Calculated properties

HSE run on triclinic BeAg2SnTe3Se (space group P1) finished: calculated bandgap = 1.22 eV
HISS run on monoclinic FeAsTe (space group P2_1/c), uniaxial strain ε = -1% along [010] finished: calculated bandgap = 1.81 eV
r²SCAN run on tetragonal ordered Eu5Mg0.5Cd0.5 (space group I4/mmm) finished: calculated bandgap = 0.00 eV
rVV10 run on trigonal Ga6Se5S (space group P3m1), +2.4% axial strain along [1-100] at fixed cross-section finished: calculated bandgap = 0.19 eV
HSE run on wolframite-type magnesium molybdate finished: calculated bandgap = 3.96 eV [expt.: MgMoO4 (C2/m): optical gap = 4.97 eV (the energy at which the edge's Urbach tails converge, from 100 to 500 K, by optical absorption, on a single crystal)]
M06-2X run on Mg2SiGeAs4 (space group I-4) finished: calculated bandgap = 3.84 eV
HSE run on tetragonal Pt5AlSn (space group P4/mmm) finished: calculated bandgap = 0.00 eV
HSE run on monoclinic ordered Mg0.25Cd0.25Zn0.5Se0.5S0.5 (space group C2), (001) plane strained biaxially by -2.25% finished: calculated bandgap = 2.75 eV
HSEsol run on La6MoO12 (space group R-3), at 4 GPa finished: calculated bandgap = 3.65 eV
DD-r²SCANH run on delafossite LaCuO2 (space group R-3m), +2.4% biaxial strain in (0001), no Poisson relaxation finished: calculated bandgap = 4.55 eV
HSE run on PbTa2O6 (space group P4/mmm), +0.75% uniaxial strain along [001] finished: calculated bandgap = 3.27 eV
rSCAN run on ZrGeO4 (space group Cmmm), at 2 GPa finished: calculated bandgap = 1.99 eV